Relaxed structures from a DFT study of Li on C's site in Si2CN4 (Aea2)

They can include metastable forms and reference structures, such as a clean host or a free molecule. Learned potentials proposed many of the starting structures, and made any amorphous part.

A periodic cell (C23LiN96Si48, atomic moments summing to 0.6 μB), relaxed in r2SCAN:
168
Lattice="0 -13.9259 0 0 0 -14.5487 10.9346 -6.963 -7.2743" pbc="T T T"
N 10.264 -17.386 -21.085
Si 10.457 -16.817 -19.457
Si 7.681 -17.988 -19.423
Si 8.762 -9.672 -19.399
N 10.887 -15.163 -19.344
N 8.059 -5.692 -19.219
C 8.243 -6.879 -19.146
N 8.426 -8.064 -18.999
N 8.923 -17.053 -18.666
N 7.538 -10.667 -18.667
N 10.254 -10.12 -18.64
Si 8.759 -16.706 -16.988
Si 7.677 -11.061 -16.996
Si 4.897 -9.791 -16.953
Si 10.413 -9.774 -16.965
Si 6.028 -4.148 -16.994
C 8.222 -13.886 -16.768
N 8.052 -12.694 -16.767
N 5.706 -5.794 -16.763
N 8.392 -15.08 -16.709
N 10.831 -8.159 -16.692
C 5.44 -6.972 -16.733
N 5.168 -8.146 -16.645
N 7.533 -17.677 -16.233
N 10.264 -17.078 -16.224
N 6.156 -10.729 -16.232
N 3.389 -10.247 -16.213
N 8.891 -10.113 -16.221
N 4.781 -3.22 -16.234
Si 7.699 -18.05 -14.555
Si 4.933 -16.802 -14.559
Si 0.487 -11.608 -14.56
Si 5.994 -11.127 -14.563
Si 2.139 -4.243 -14.553
Si 10.42 -16.727 -14.547
Si 3.165 -9.939 -14.53
Si 8.724 -9.769 -14.545
N 0.558 -13.455 -14.415
N 5.186 -15.146 -14.281
N 10.782 -15.105 -14.277
Li 1.921 -14.83 -14.329
C 5.439 -13.964 -14.339
N 5.67 -12.78 -14.343
N 8.355 -8.143 -14.274
C 2.537 -7.114 -14.285
C 8.214 -6.947 -14.318
N 2.348 -5.914 -14.27
N 8.073 -5.75 -14.302
N 2.708 -8.313 -14.247
N 6.183 -17.707 -13.799
N 8.912 -17.091 -13.785
N 2.027 -11.061 -13.806
N 7.496 -10.733 -13.8
N 4.731 -10.212 -13.809
N 10.238 -10.135 -13.799
N 0.699 -3.595 -13.812
N 3.431 -3.329 -13.83
N 2.744 -15.181 -12.211
Si 0.494 -4.121 -12.174
Si 3.239 -2.901 -12.172
Si 8.76 -16.727 -12.104
Si 2.205 -11.223 -12.094
Si 7.675 -11.084 -12.121
Si 4.918 -9.802 -12.145
Si 10.413 -9.782 -12.122
C 0.025 -6.99 -12.065
Si 6.011 -4.141 -12.121
N 0.102 -5.779 -12.028
C 2.674 -14.004 -11.909
C 8.229 -13.903 -11.884
N 8.043 -12.713 -11.871
N 5.237 -8.151 -11.941
N 10.819 -8.163 -11.865
C 5.445 -6.963 -11.922
N 5.644 -5.772 -11.853
N 8.412 -15.095 -11.84
N 2.579 -12.834 -11.64
N 7.516 -17.678 -11.366
N 10.271 -17.111 -11.354
N 0.701 -10.807 -11.358
N 6.165 -10.719 -11.368
N 3.416 -10.201 -11.39
N 8.898 -10.12 -11.377
N 2.024 -3.828 -11.381
N 4.758 -3.173 -11.395
Si 7.681 -18.005 -9.682
Si 10.479 -16.802 -9.659
Si 4.909 -16.713 -9.717
Si 0.538 -11.112 -9.674
Si 6.05 -11.073 -9.683
Si 3.281 -9.802 -9.715
Si 8.756 -9.698 -9.71
Si 2.191 -4.166 -9.7
N 5.198 -15.063 -9.508
C 5.463 -13.885 -9.482
N 2.899 -8.172 -9.499
N 8.284 -8.088 -9.537
C 2.733 -6.98 -9.488
C 8.184 -6.89 -9.474
C 0.016 -13.923 -9.418
N 0.141 -12.724 -9.355
N 5.714 -12.709 -9.406
N 10.93 -12.75 -9.424
N 2.566 -5.787 -9.419
N 8.062 -5.693 -9.37
N 6.156 -17.629 -8.954
N 8.918 -17.038 -8.955
N 4.803 -10.123 -8.957
N 10.295 -9.975 -8.957
N 3.406 -3.182 -8.955
N 2.065 -10.752 -8.946
N 7.568 -10.692 -8.943
N 0.682 -3.798 -8.945
Si 8.817 -16.724 -7.269
Si 2.234 -11.088 -7.268
Si 7.787 -11.006 -7.26
Si 4.976 -9.737 -7.285
Si 10.489 -9.357 -7.306
Si 0.527 -4.135 -7.265
Si 6.002 -4.068 -7.276
Si 3.245 -2.804 -7.277
N 10.726 -7.623 -7.232
C 5.492 -6.902 -7.059
N 2.856 -15.106 -7.039
N 8.645 -15.037 -6.996
C 2.73 -13.907 -7.042
C 8.417 -13.843 -7.011
N 2.603 -12.71 -6.985
N 8.206 -12.647 -6.976
N 5.314 -8.096 -7.041
C 0.009 -6.949 -7.022
N 0.172 -5.757 -6.978
N 5.665 -5.708 -7.022
N 8.951 -9.903 -6.55
N 7.499 -17.572 -6.533
N 0.713 -10.722 -6.53
N 6.224 -10.682 -6.539
N 3.462 -10.122 -6.528
N 2.037 -3.768 -6.509
N 4.76 -3.134 -6.515
Si 0.54 -11.103 -4.862
Si 6.034 -11.049 -4.868
Si 3.276 -9.768 -4.851
Si 4.917 -16.694 -4.835
Si 2.193 -4.136 -4.831
N 5.255 -15.062 -4.554
C 0.026 -13.93 -4.639
C 5.473 -13.874 -4.621
N 0.175 -12.734 -4.633
N 5.689 -12.689 -4.626
N 2.883 -8.146 -4.599
C 2.746 -6.949 -4.612
N 2.615 -5.75 -4.567
N 6.161 -17.657 -4.109
N 2.054 -10.747 -4.112
N 4.787 -10.12 -4.094
N 0.67 -3.81 -4.085
N 3.396 -3.135 -4.08
Si 2.201 -11.21 -2.463
N 2.699 -12.846 -2.392
Si 0.472 -4.155 -2.398
Si 3.238 -2.882 -2.386
C 2.741 -14.026 -2.19
C 0.021 -7.002 -2.16
N 0.05 -8.217 -2.12
N 2.779 -15.215 -1.89
N 0.666 -10.996 -1.678
N 2.036 -3.91 -1.688

A periodic cell (C23LiN96Si48, charge +2, atomic moments summing to 0.7 μB), relaxed in r2SCAN:
168
Lattice="0 -13.9259 0 0 0 -14.5487 10.9346 -6.963 -7.2743" pbc="T T T"
N 10.761 -8.101 -21.451
N 10.221 -17.138 -21.058
Si 7.656 -18.062 -19.395
Si 10.388 -16.733 -19.354
Si 8.731 -9.766 -19.379
N 10.784 -15.112 -19.205
C 10.927 -13.914 -19.184
C 8.198 -6.951 -19.173
N 8.067 -5.753 -19.153
N 8.335 -8.148 -19.142
N 8.874 -17.087 -18.648
N 7.522 -10.745 -18.644
N 10.254 -10.113 -18.645
Si 8.716 -16.72 -16.968
Si 7.69 -11.087 -16.963
Si 4.961 -9.756 -16.982
Si 10.414 -9.752 -16.964
Si 5.98 -4.117 -16.973
N 8.346 -15.098 -16.709
C 8.203 -13.902 -16.725
N 8.059 -12.706 -16.681
N 5.268 -8.124 -16.693
N 10.793 -8.131 -16.702
C 5.428 -6.928 -16.722
N 5.572 -5.732 -16.685
N 7.498 -17.694 -16.23
N 10.243 -17.071 -16.236
N 6.175 -10.713 -16.221
N 3.445 -10.165 -16.224
N 8.899 -10.104 -16.216
N 4.765 -3.114 -16.235
Si 7.659 -18.049 -14.556
Si 10.398 -16.709 -14.56
Si 0.634 -10.691 -14.587
Si 3.341 -9.772 -14.556
Si 4.926 -16.71 -14.55
Si 6.039 -11.092 -14.549
Si 8.749 -9.743 -14.539
Si 2.224 -4.174 -14.535
N 5.251 -15.082 -14.271
N 10.765 -15.089 -14.275
C 5.454 -13.895 -14.303
C 10.912 -13.893 -14.302
N 5.641 -12.705 -14.278
N 2.842 -8.19 -14.293
C 2.717 -6.988 -14.292
C 8.197 -6.936 -14.295
N 8.028 -5.744 -14.28
N 8.37 -8.129 -14.239
N 2.562 -5.798 -14.232
N 6.146 -17.676 -13.81
N 8.884 -17.082 -13.812
N 2.086 -10.749 -13.793
N 7.548 -10.737 -13.794
N 4.821 -10.119 -13.793
N 10.278 -10.08 -13.791
N 0.707 -3.787 -13.781
N 3.417 -3.182 -13.802
Si 8.722 -16.742 -12.139
Si 2.211 -11.103 -12.084
Si 7.684 -11.11 -12.122
Si 4.96 -9.762 -12.111
Si 10.424 -9.795 -12.112
Si 0.535 -4.136 -12.089
Si 5.984 -4.126 -12.139
Si 3.263 -2.816 -12.123
N 2.869 -15.117 -11.885
C 2.712 -13.926 -11.906
C 8.231 -13.924 -11.867
N 2.542 -12.731 -11.884
C 5.46 -6.944 -11.888
N 0.137 -5.758 -11.851
N 5.601 -5.748 -11.88
N 8.413 -15.116 -11.814
N 8.06 -12.731 -11.848
N 5.319 -8.141 -11.835
N 10.85 -8.184 -11.65
N 7.503 -17.705 -11.387
N 10.243 -17.15 -11.393
N 0.686 -10.733 -11.373
N 6.174 -10.737 -11.37
N 3.435 -10.132 -11.376
N 8.905 -10.135 -11.368
N 2.052 -3.784 -11.366
N 4.779 -3.153 -11.377
Si 7.634 -18.064 -9.715
Si 10.373 -16.76 -9.745
Si 4.928 -16.711 -9.701
Si 0.53 -11.087 -9.687
Si 6.013 -11.088 -9.695
Si 3.278 -9.756 -9.697
Si 8.749 -9.767 -9.703
Si 2.21 -4.129 -9.685
C 0.006 -13.899 -9.452
C 2.745 -6.942 -9.452
C 8.238 -6.946 -9.462
N 10.809 -15.165 -9.41
N 5.308 -15.09 -9.437
C 10.906 -13.963 -9.444
C 5.489 -13.899 -9.449
N 0.154 -12.703 -9.416
N 5.677 -12.709 -9.398
N 2.902 -8.137 -9.438
N 8.579 -8.108 -9.418
N 7.961 -5.779 -9.444
N 2.585 -5.748 -9.407
N 8.889 -17.132 -8.96
N 2.055 -10.729 -8.961
N 4.794 -10.121 -8.951
N 10.319 -10.089 -8.968
N 6.145 -17.682 -8.949
N 7.533 -10.701 -8.94
N 0.691 -3.768 -8.948
N 3.418 -3.144 -8.947
Si 8.689 -16.74 -7.298
Si 2.212 -11.091 -7.289
Si 7.658 -11.098 -7.269
Si 10.396 -9.879 -7.256
Si 4.943 -9.762 -7.273
Si 0.535 -4.125 -7.275
Si 5.978 -4.128 -7.275
Si 3.26 -2.795 -7.27
C 8.229 -13.912 -7.061
N 2.863 -15.107 -6.979
N 8.418 -15.105 -7.045
C 2.719 -13.91 -7.031
N 2.567 -12.715 -7.011
N 8.061 -12.721 -7.026
N 5.322 -8.141 -7
C 5.463 -6.944 -7.032
N 0.118 -5.733 -6.988
N 5.611 -5.748 -7.002
N 7.501 -17.694 -6.525
N 0.692 -10.718 -6.546
N 6.158 -10.737 -6.52
N 3.429 -10.131 -6.529
N 8.891 -10.134 -6.52
N 2.054 -3.788 -6.529
N 4.778 -3.147 -6.522
Si 0.543 -11.108 -4.892
Si 3.27 -9.784 -4.856
Si 2.215 -4.169 -4.865
Si 4.927 -16.729 -4.845
Si 6.005 -11.102 -4.843
N 0.164 -12.765 -4.705
C 5.45 -13.914 -4.593
N 5.617 -12.721 -4.58
N 2.843 -8.183 -4.554
C 2.72 -6.985 -4.605
N 2.585 -5.788 -4.584
C 0.027 -0.025 -4.613
N 5.272 -15.106 -4.538
N 6.145 -17.703 -4.103
N 2.053 -10.787 -4.11
N 4.785 -10.128 -4.102
N 0.696 -3.824 -4.096
N 3.412 -3.188 -4.101
Si 2.252 -11.127 -2.446
Si 0.548 -4.214 -2.432
Si 3.239 -2.851 -2.432
Li 0.335 -1.18 -2.299
N 2.597 -15.186 -2.194
C 2.661 -13.967 -2.209
N 2.597 -12.768 -2.165
N 0.066 -5.798 -2.127
N 0.697 -10.766 -1.696
N 2.058 -3.867 -1.674
N 0.121 -0.263 -0.366

A periodic cell (C11LiN48Si24, charge -1), relaxed in r2SCAN with forces of up to 0.33 eV/Å left:
84
Lattice="10.9346 0 0 5.4673 -6.963 -7.2743 5.4673 6.963 -7.2743" pbc="T T T"
C 16.403 -0.002 -14.3
Li 11.045 0.028 -12.573
C 13.615 -0.095 -11.872
C 19.181 0.079 -11.876
N 18.859 1.237 -11.853
N 13.962 -1.246 -11.833
N 19.55 -1.072 -11.814
N 13.193 1.042 -11.834
Si 7.661 -4.157 -9.724
Si 13.108 -4.152 -9.715
Si 15.907 -2.887 -9.683
Si 10.372 -2.828 -9.688
Si 11.495 2.829 -9.683
Si 16.898 2.869 -9.681
Si 8.754 4.147 -9.711
Si 14.219 4.143 -9.724
N 16.323 -1.223 -9.481
C 16.404 -0.009 -9.497
N 16.481 1.205 -9.477
N 10.784 -1.194 -9.446
C 10.934 0.003 -9.436
N 11.084 1.2 -9.409
N 17.059 -3.961 -8.968
N 11.597 -3.784 -8.95
N 8.845 -3.161 -8.951
N 14.343 -3.186 -8.978
N 7.528 3.165 -8.98
N 13.024 3.165 -8.951
N 10.274 3.796 -8.953
N 15.749 3.944 -8.961
Si 5.886 -4.685 -7.31
Si 11.428 -4.125 -7.273
Si 8.613 -2.881 -7.263
Si 14.247 -2.862 -7.287
Si 7.627 2.852 -7.288
Si 13.258 2.873 -7.265
Si 10.442 4.122 -7.272
Si 15.989 4.671 -7.303
N 5.321 -6.245 -7.053
N 11.088 -5.767 -6.996
N 8.206 -1.235 -6.986
N 14.023 -1.176 -7.031
C 8.035 -0.034 -7.03
C 13.835 0.023 -7.04
N 7.851 1.166 -7.023
N 13.66 1.223 -7.001
N 10.781 5.764 -6.991
N 5.623 6.226 -7.044
N 7.473 -3.989 -6.566
N 15.703 -3.438 -6.552
N 6.172 3.422 -6.551
N 14.399 3.976 -6.565
N 12.934 -3.714 -6.533
N 10.184 -3.175 -6.543
N 11.688 3.167 -6.546
N 8.937 3.708 -6.53
Si 7.62 -4.236 -4.881
Si 13.109 -4.079 -4.86
Si 4.956 -2.877 -4.933
Si 10.347 -2.827 -4.866
Si 11.524 2.807 -4.871
Si 5.974 2.864 -4.934
Si 8.768 4.066 -4.855
Si 14.244 4.223 -4.88
N 5.346 -1.213 -4.807
C 5.467 -0.007 -4.823
N 5.587 1.199 -4.811
N 10.594 -1.168 -4.627
C 10.933 -0.01 -4.65
N 11.271 1.148 -4.631
N 6.147 -3.794 -4.087
N 11.608 -3.722 -4.097
N 8.868 -3.3 -4.115
N 3.437 -3.161 -4.12
N 7.496 3.155 -4.124
N 13.003 3.273 -4.118
N 10.268 3.705 -4.099
N 4.786 3.786 -4.09
N 8.266 -1.208 -2.304
C 8.131 -0.013 -2.252
N 2.706 1.202 -2.301
N 2.938 -1.193 -2.164
C 2.803 0.003 -2.248
N 7.952 1.177 -2.172

A periodic cell (C23LiN96Si48, charge +1), relaxed in r2SCAN:
168
Lattice="0 -13.9259 0 0 0 -14.5487 10.9346 -6.963 -7.2743" pbc="T T T"
N 10.923 -7.854 -21.77
N 10.227 -17.135 -21.073
Si 7.685 -18.009 -19.412
Si 10.415 -16.735 -19.4
Si 8.719 -9.741 -19.362
N 8.165 -5.729 -19.391
N 10.806 -15.106 -19.188
C 10.915 -13.904 -19.239
C 8.249 -6.923 -19.179
N 8.361 -8.107 -19.012
N 7.504 -10.732 -18.658
N 8.891 -17.069 -18.642
N 10.239 -10.107 -18.643
Si 8.731 -16.734 -16.957
Si 7.653 -11.108 -16.978
Si 4.907 -9.807 -16.971
Si 10.399 -9.786 -16.953
Si 6.009 -4.17 -16.978
C 5.466 -6.992 -16.756
N 5.67 -5.803 -16.75
N 8.347 -15.118 -16.68
C 8.189 -13.925 -16.736
N 8.031 -12.731 -16.736
N 5.271 -8.179 -16.711
N 10.788 -8.171 -16.66
C 10.917 -6.973 -16.715
N 7.519 -17.725 -16.227
N 10.246 -17.099 -16.222
N 6.135 -10.768 -16.229
N 3.392 -10.169 -16.224
N 8.873 -10.146 -16.228
N 4.781 -3.217 -16.23
Si 4.938 -16.781 -14.552
Si 0.481 -11.226 -14.558
Si 5.975 -11.132 -14.552
Si 2.173 -4.152 -14.554
Si 7.674 -18.092 -14.548
Si 10.403 -16.76 -14.542
Si 3.222 -9.814 -14.547
Si 8.714 -9.8 -14.548
N 5.291 -15.151 -14.292
N 10.783 -15.144 -14.253
C 5.45 -13.955 -14.321
C 10.93 -13.949 -14.299
N 5.606 -12.76 -14.29
N 2.832 -8.183 -14.279
N 8.345 -8.179 -14.266
C 2.623 -6.994 -14.301
C 8.197 -6.984 -14.308
N 2.402 -5.804 -14.267
N 8.05 -5.788 -14.288
N 6.16 -17.738 -13.794
N 8.884 -17.117 -13.801
N 2.014 -10.827 -13.809
N 7.495 -10.772 -13.805
N 4.75 -10.163 -13.807
N 10.234 -10.165 -13.808
N 0.681 -3.64 -13.796
N 3.427 -3.24 -13.806
Si 8.73 -16.752 -12.129
Si 2.179 -11.152 -12.126
Si 7.654 -11.126 -12.13
Si 4.912 -9.808 -12.131
Si 10.4 -9.792 -12.14
Si 6.002 -4.175 -12.117
Si 0.508 -4.112 -12.136
Si 3.265 -2.857 -12.136
N 0.084 -5.739 -11.974
N 2.874 -15.162 -11.888
C 2.699 -13.97 -11.893
C 8.178 -13.942 -11.885
N 8.035 -12.746 -11.854
N 5.269 -8.18 -11.858
N 10.764 -8.168 -11.873
C 5.455 -6.99 -11.877
C 10.903 -6.971 -11.888
N 8.317 -15.14 -11.85
N 2.512 -12.78 -11.834
N 5.644 -5.799 -11.826
N 7.53 -17.75 -11.369
N 10.248 -17.086 -11.377
N 0.673 -10.757 -11.374
N 6.143 -10.76 -11.374
N 3.402 -10.187 -11.381
N 8.88 -10.149 -11.39
N 2.034 -3.815 -11.385
N 4.782 -3.195 -11.379
Si 7.685 -18.021 -9.685
Si 4.919 -16.74 -9.709
Si 10.42 -16.709 -9.707
Si 0.514 -11.12 -9.696
Si 6.002 -11.099 -9.694
Si 3.242 -9.812 -9.709
Si 8.722 -9.735 -9.739
Si 2.192 -4.175 -9.707
N 8.341 -8.077 -9.562
N 2.853 -8.189 -9.46
C 2.712 -6.993 -9.475
N 5.279 -15.109 -9.445
N 10.852 -15.093 -9.439
C 5.49 -13.921 -9.448
C 10.912 -13.887 -9.45
N 0.105 -12.738 -9.441
N 5.71 -12.736 -9.385
C 8.232 -6.889 -9.45
N 2.574 -5.795 -9.428
N 8.146 -5.692 -9.208
N 6.153 -17.699 -8.959
N 8.881 -17.003 -8.962
N 2.035 -10.784 -8.951
N 4.763 -10.151 -8.955
N 10.25 -10.027 -8.961
N 0.677 -3.815 -8.957
N 3.411 -3.199 -8.96
N 7.512 -10.667 -8.947
Si 8.751 -16.641 -7.287
Si 2.187 -11.144 -7.274
Si 7.68 -11.011 -7.272
Si 4.899 -9.784 -7.282
Si 10.397 -9.674 -7.29
Si 0.519 -4.172 -7.279
Si 6.013 -4.137 -7.29
Si 3.253 -2.851 -7.281
C 5.519 -6.968 -7.058
N 10.283 -6.86 -7.1
N 2.926 -15.151 -6.987
N 8.424 -15.017 -6.981
C 2.739 -13.96 -7.03
C 8.271 -13.817 -7.015
N 2.56 -12.769 -7.01
N 8.129 -12.62 -6.986
N 5.203 -8.127 -7.036
N 0.144 -5.791 -7.008
N 5.899 -5.815 -7.025
Li 8.535 -5.78 -7.024
N 7.542 -17.659 -6.559
N 0.675 -10.782 -6.524
N 6.158 -10.697 -6.527
N 3.405 -10.173 -6.523
N 8.874 -9.974 -6.525
N 2.033 -3.808 -6.528
N 4.767 -3.244 -6.527
Si 4.927 -16.772 -4.856
Si 5.991 -11.111 -4.861
Si 2.192 -4.172 -4.851
Si 0.513 -11.125 -4.846
Si 3.243 -9.814 -4.845
C 5.481 -13.948 -4.665
N 5.655 -12.755 -4.653
N 5.317 -15.144 -4.633
N 0.097 -12.737 -4.56
N 2.865 -8.19 -4.58
C 2.706 -6.996 -4.609
N 2.551 -5.799 -4.58
N 6.167 -17.731 -4.113
N 2.033 -10.79 -4.098
N 4.76 -10.175 -4.099
N 0.679 -3.792 -4.101
N 3.422 -3.211 -4.103
Si 2.179 -11.147 -2.421
Si 0.505 -4.12 -2.424
Si 3.266 -2.849 -2.427
N 2.903 -15.151 -2.173
C 2.716 -13.96 -2.175
N 2.53 -12.77 -2.118
N 0.03 -5.716 -2.12
N 0.655 -10.778 -1.682
N 2.029 -3.803 -1.682

A periodic cell (C23LiN96Si48, charge +3), relaxed in r2SCAN with forces of up to 0.19 eV/Å left:
168
Lattice="0 -13.9259 0 0 0 -14.5487 10.9346 -6.963 -7.2743" pbc="T T T"
N 10.204 -17.193 -21.049
Si 7.609 -18.08 -19.402
Si 10.386 -16.837 -19.352
Si 8.785 -9.773 -19.4
N 8.859 -8.064 -19.338
C 8.35 -6.948 -19.272
N 7.946 -5.826 -19.184
N 10.825 -15.225 -19.142
N 10.313 -10.174 -18.658
N 8.872 -17.179 -18.642
N 7.508 -10.601 -18.642
Si 8.712 -16.734 -16.974
Si 7.672 -11.062 -16.978
Si 4.942 -9.734 -16.986
Si 5.966 -4.1 -16.968
Si 10.428 -9.844 -16.94
N 10.899 -8.196 -16.913
N 8.376 -15.087 -16.804
C 8.218 -13.891 -16.819
N 8.073 -12.692 -16.799
N 5.286 -8.11 -16.703
C 5.429 -6.912 -16.728
N 5.571 -5.716 -16.691
N 7.486 -17.681 -16.227
N 10.235 -17.103 -16.238
N 6.165 -10.696 -16.232
N 3.429 -10.127 -16.232
N 8.904 -10.104 -16.227
N 4.767 -3.103 -16.224
Si 7.638 -18.041 -14.551
Si 10.386 -16.728 -14.556
Si 6.019 -11.064 -14.556
Si 0.606 -10.758 -14.6
Si 3.315 -9.753 -14.567
Si 2.267 -4.156 -14.59
Si 4.92 -16.678 -14.546
N 0.255 -12.939 -14.484
Si 8.746 -9.744 -14.543
N 0.051 -0.105 -14.458
N 10.776 -15.109 -14.312
C 5.428 -13.868 -14.294
C 10.928 -13.916 -14.29
N 5.623 -12.68 -14.3
N 2.817 -8.17 -14.29
N 8.394 -8.116 -14.309
C 2.722 -6.97 -14.334
C 8.188 -6.928 -14.318
N 2.598 -5.773 -14.313
N 7.986 -5.741 -14.275
N 5.204 -15.052 -14.216
N 6.129 -17.65 -13.803
N 8.864 -17.076 -13.82
N 2.064 -10.734 -13.797
N 7.528 -10.714 -13.804
N 4.798 -10.091 -13.799
N 10.267 -10.1 -13.808
N 0.723 -3.837 -13.773
N 3.403 -3.16 -13.8
Si 8.699 -16.71 -12.15
Si 2.22 -11.11 -12.107
Si 7.672 -11.076 -12.128
Si 4.933 -9.72 -12.121
Si 10.41 -9.741 -12.133
Si 0.568 -4.269 -12.075
Si 5.959 -4.08 -12.13
Si 3.223 -2.835 -12.123
C 2.621 -13.97 -11.97
N 2.603 -12.772 -11.983
N 2.498 -15.189 -11.922
N 8.338 -15.088 -11.861
C 8.183 -13.893 -11.884
C 0.005 -7.067 -11.903
C 5.384 -6.888 -11.878
N 0.114 -5.863 -11.906
N 8.027 -12.697 -11.838
N 5.228 -8.085 -11.847
N 10.791 -8.131 -11.824
N 5.521 -5.689 -11.848
Li 0.311 -1.3 -11.665
N 7.484 -17.679 -11.389
N 10.22 -17.079 -11.401
N 0.674 -10.873 -11.372
N 6.159 -10.677 -11.385
N 3.418 -10.15 -11.372
N 8.893 -10.103 -11.374
N 2.068 -3.878 -11.362
N 4.752 -3.064 -11.388
Si 7.633 -18.054 -9.722
Si 4.918 -16.686 -9.697
Si 10.34 -16.698 -9.748
Si 0.52 -11.128 -9.66
Si 5.978 -11.064 -9.723
Si 3.244 -9.785 -9.691
Si 8.714 -9.745 -9.71
Si 2.234 -4.178 -9.661
C 5.449 -13.877 -9.456
C 10.932 -13.91 -9.454
N 5.614 -12.684 -9.453
C 0.036 -0.029 -9.457
N 5.279 -15.069 -9.398
N 10.719 -15.092 -9.429
N 2.812 -8.18 -9.441
C 2.723 -6.979 -9.429
C 8.235 -6.937 -9.44
N 2.626 -5.78 -9.357
N 8.024 -5.751 -9.444
N 0.138 -12.766 -9.346
N 8.481 -8.12 -9.348
N 6.127 -17.683 -8.965
N 8.864 -17.097 -8.951
N 2.045 -10.788 -8.952
N 7.494 -10.703 -8.959
N 10.254 -10.206 -8.971
N 4.767 -10.104 -8.957
N 3.406 -3.139 -8.958
N 0.698 -3.838 -8.938
Si 8.682 -16.759 -7.28
Si 2.196 -11.093 -7.257
Si 7.566 -11.147 -7.309
Si 10.299 -10.368 -7.335
Si 4.909 -9.743 -7.281
Si 5.953 -4.125 -7.291
Si 3.253 -2.78 -7.278
Si 0.536 -4.155 -7.246
N 8.008 -12.756 -7.09
N 2.839 -15.095 -7.02
C 2.721 -13.896 -7.012
C 8.201 -13.946 -7.05
N 5.345 -8.142 -6.986
C 5.446 -6.94 -7.039
N 5.564 -5.742 -7.025
N 8.432 -15.125 -6.95
N 2.598 -12.698 -6.945
N 0.142 -5.758 -6.932
N 7.485 -17.731 -6.533
N 0.665 -10.743 -6.538
N 6.114 -10.739 -6.526
N 8.869 -10.246 -6.519
N 3.395 -10.082 -6.537
N 2.061 -3.782 -6.536
N 4.773 -3.126 -6.536
Si 4.929 -16.685 -4.863
Si 0.516 -11.088 -4.863
Si 3.253 -9.732 -4.86
Si 2.231 -4.116 -4.864
Si 5.995 -11.059 -4.839
N 5.325 -15.065 -4.599
C 0.003 -13.897 -4.585
C 5.521 -13.877 -4.588
N 2.872 -8.118 -4.568
C 2.745 -6.92 -4.584
N 0.151 -12.702 -4.541
N 5.735 -12.69 -4.513
N 2.617 -5.721 -4.525
N 6.124 -17.686 -4.103
N 2.037 -10.714 -4.115
N 4.77 -10.101 -4.108
N 0.698 -3.767 -4.132
N 3.413 -3.105 -4.113
Si 2.214 -11.073 -2.456
Si 0.589 -4.169 -2.49
Si 3.264 -2.758 -2.442
C 2.664 -13.886 -2.16
N 2.835 -15.076 -2.141
N 2.447 -12.699 -2.079
N 0.205 -5.761 -2.113
N 0.679 -10.66 -1.702
N 2.058 -3.76 -1.693
